Computed values

Experimentally, Nd3Te4 (I-43d) has a volume of 29.95 Å³/atom (diffraction). At the LDA level, Th3P4-type Nd3Te4 shows a volume of 29 Å³/atom.

According to r²SCAN, chalcopyrite-type ZGP (remark: the highest of several in any direction) has a LO phonon at Γ of 401 cm⁻¹.

At the optB86b-vdW level, Co3Lu (R-3m, #166) shows a net magnetic moment of 0.9 μB/atom.

Experimentally, As2Os (Pnnm) has a volume of 16.66 Å³/atom (298 K, diffraction). According to r²SCAN+rVV10, omeiite (As2Os) has a volume of 17 Å³/atom.

According to PBE+D3, Cs2AgInCl6 double perovskite (Fm-3m) has a calculated band gap of 1.0 eV.

Experimentally, CaMoO4 (I41/a) has a formation enthalpy of -1546.8 kJ/mol (298 K). At the PET-OMATPES (a learned potential that was trained on r²SCAN), at its own relaxed structure and not DFT's level, scheelite-type CaMoO4 (I41/a) shows a formation energy of -2.7 eV/atom.

When Cu3N (Pm-3m) is measured, the optical gap is 1.92 eV (anti-ReO3, UV-vis absorption). At the vdW-DF-cx level, anti-ReO3 cuprous nitride shows a calculated band gap of 0.1 eV.

Experimentally, CdTe (F-43m) has a band gap of 1.5 eV (single crystal, 300 K, photoacoustic absorption edge). According to HSE, cadmium telluride (on the r2SCAN+rVV10 structure) has a calculated least direct gap of 1.57 eV.